First-principles data

According to DFT (PBEsol), monoclinic ordered In0.25Al0.75P0.25As0.75 (Pm, no. 6) (uniaxially strained by -2.4% along [001], zero transverse strain) has a m_e* of 0.27 m_0.
According to PET-MAD-S 1.6 (machine-learned potential), Zn2SeTe (P-4m2) (+0.5% biaxial strain in the (100) plane) has a strain energy E_s of 0.400 meV atom⁻¹ and a mean in-plane stress σ_∥ (positive = tensile) of 0.509 GPa.
Experimentally, Cr3CP (Cmcm) has a = 3.051, b = 9.702, c = 7.295 Å (on the paper's own axes). According to DFT (PBE), orthorhombic Cr3CP (Cmcm, no. 63) has a cell length a of 2.932 Å, a unit-cell parameter b of 9.871 Å and a c of 7.303 Å.
According to DFT (PBEsol), TiNb5C3N3 (Cm) (-2.4% biaxial strain in the (010) plane) has a density of states within about 0.4 eV of the Fermi energy of 0.380 states/eV per atom.
According to r2SCAN meta-GGA, orthorhombic ordered Hf0.25Ti0.75Si0.5Ge0.5 (Pmmm, no. 47) has a volume of 16.0 A^3/atom.
At the PBE+D3(BJ) level, tetragonal lithium hydroxide (P4/nmm, no. 129) (+0.75% strain applied along the [100] axis) shows a static dielectric constant of 7.0.
At the PBE+D3 level, zinc blende gallium arsenide (under +4.5% shear between [110] and [001]) shows a lowest q = 0 optical phonon frequency ν_opt (minus sign if imaginary) of 256.6 cm⁻¹.
According to DFT (PBE), hexagonal LiLa2ZnIn2 (P-6m2, no. 187) has a cell length a of 4.946 Å, a c of 7.480 Å, a D_calc of 6.076 g/cc and a mean nearest-neighbour distance of 3.040 Å.
At the GFN1-xTB (tight binding) level, α-silicon nitride (P31c, no. 159) (+1.6% strain applied along the [11-20] axis) (remark: doubtful) shows a hole effective mass (harmonic mean over directions) of 2.350 m_0.
Experiment gives CaTiO3 (orthorhombic perovskite, Pnma) a bulk modulus of 181 GPa (300 K, high-pressure XRD equation of state). At the PET-OMat-S (machine-learned potential) level, cubic CaTiO3 (Pm-3m) shows a bulk modulus B_0 of 173 GPa.
According to DFT (PBE), rhombohedral Li8WO6 (R-3, no. 148) has a calculated VBM–CBM gap of 0.00 eV.
According to DFT-LDA, orthorhombic Hf3MoN4 (Cmmm, no. 65) (remark: doubtful: it includes the strain energy of another functional's geometry) has a ΔE_f of -1.83 eV per atom.
In experiments on GeO2 (P3221), the formation enthalpy is -550 kJ/mol (298 K, thermochemical tables). According to rSCAN, hexagonal germania (remark: doubtful: it includes the strain energy of another functional's geometry) has a ΔE_f of -1.75 eV per atom.
At the DFT (PBEsol) level, SnGeSi2O8 (P3) (at 2 GPa) shows a calculated lowest direct bandgap of 3.065 eV.
According to DFT (PBE), orthorhombic HfSi2O6 (C222, no. 21) (under +1.2% shear between [100] and [001]) has a strain energy E_s of 0.116 meV atom⁻¹ and a shearing stress (τ) of 0.204 GPa.
At the HSE06@PBE level, tetragonal Cd2ZnTe3 (I-4m2, no. 119) shows a calculated VBM–CBM gap of 1.38 eV.
According to SevenNet-l3i5 (machine-learned potential), rhombohedral PbSi4C5 (R3m, no. 160) has a Voigt–Reuss–Hill shear modulus of 97.54 GPa, a modulus of elasticity (Hill average) of 250.3 GPa, a second-order elastic constant C11 of 340.6 GPa, a second-order elastic constant C12 of 136.7 GPa, a second-order elastic constant C13 of 105.3 GPa and a second-order elastic constant C33 of 356.9 GPa.
According to CHGNet 0.3.0 (machine-learned potential), rhombohedral Pb3Si3WO12 (R3, no. 146) has a second-order elastic constant C44 of 17.64 GPa, a VRH Poisson's ratio of 0.415, a longitudinal wave speed c_L in a polycrystal of 3.133 km/s, a transverse elastic wave velocity in the polycrystal of 1.195 km/s and a θ_D^el of 156.5 K.
At the RPBE+D3 level, trigonal Be2BiBr (P3m1, no. 156) (lattice fixed to that of Be2BiI) shows a density of states within about 0.2 eV of the Fermi energy of 0.108 states/eV per atom.
At the PET-OMat-S+D3(BJ) (machine-learned potential) level, trigonal ordered W0.5Mo0.5Se1.5Te0.5 (P3m1, no. 156) (uniaxially strained by -2.25% along [1-100], zero transverse strain) shows a lowest q = 0 optical phonon frequency ν_opt (minus sign if imaginary) of 24.27 cm⁻¹.
According to DFT-LDA, rhombohedral ordered In0.5Ga0.5Se (R3m, no. 160) (P = 4 GPa) has a lowest q = 0 optical phonon frequency ν_opt (minus sign if imaginary) of 51.05 cm⁻¹.
When La (Fm-3m) is measured, the bulk modulus is 24.8 GPa (fcc). According to optB88-vdW, fcc lanthanum has a bulk modulus B_0 of 29 GPa.
According to MACE-MPA-0+D3(BJ) (machine-learned potential), tetragonal PrBiTe2Cl2 (P4mm, no. 99) has a ΔE_f of -1.35 eV per atom.
At the AM05 level, tetragonal Sr2ZrNbO6 (P4/mmm, no. 123) (starting from the P4mm structure) shows a ΔE_f of -3.22 eV per atom.
At the DFT (PBE) level, orthorhombic Pb3S2Se (Immm, no. 71) shows a calculated VBM–CBM gap of 0.21 eV.
At the DFT (PBE) level, monoclinic ordered TiVSi1.5Ge0.5 (Pm, no. 6) shows a volume of 14.4 A^3/atom.
At the DFT (PBEsol) level, monoclinic TiPt3Si3Ge (Pm, no. 6) (+2% strain applied along the [010] axis) shows a volume of 15.5 A^3/atom.
According to MACE-MPA-0+D3(BJ) (machine-learned potential), orthorhombic CdHgBe3Se5 (Imm2, no. 44) (uniaxially strained by +2.4% along [100], zero transverse strain) has a strain energy E_s of 3.881 meV atom⁻¹ and a uniaxial stress (tension positive) of 2.420 GPa.
According to DFT (PBEsol), monoclinic ScGaO3 (C2/m, no. 12) (-1% strain applied along the [100] axis) (remark: doubtful) has a hole effective mass (harmonic mean over directions) of 1.323 m_0.
According to PBE0, tetragonal In2AlSbAs2 (I-4m2, no. 119) has a calculated VBM–CBM gap of 1.00 eV.
According to DFT (PBE), tetragonal lanthanum copper oxyselenide (P4/nmm, no. 129) (+2% biaxial strain parallel to (001), zero out-of-plane strain) has a lowest q = 0 optical phonon frequency ν_opt (minus sign if imaginary) of 24.41 cm⁻¹, a relative permittivity ε_r (electronic contribution, averaged over directions) of 8.166 and a long-wavelength refractive index n_∞ averaged over polarisation directions of 2.858.
At the DFT (PBE) level, hexagonal SbAgSn2Bi2 (P-6m2, no. 187) shows a ΔE_f of 0.14 eV per atom.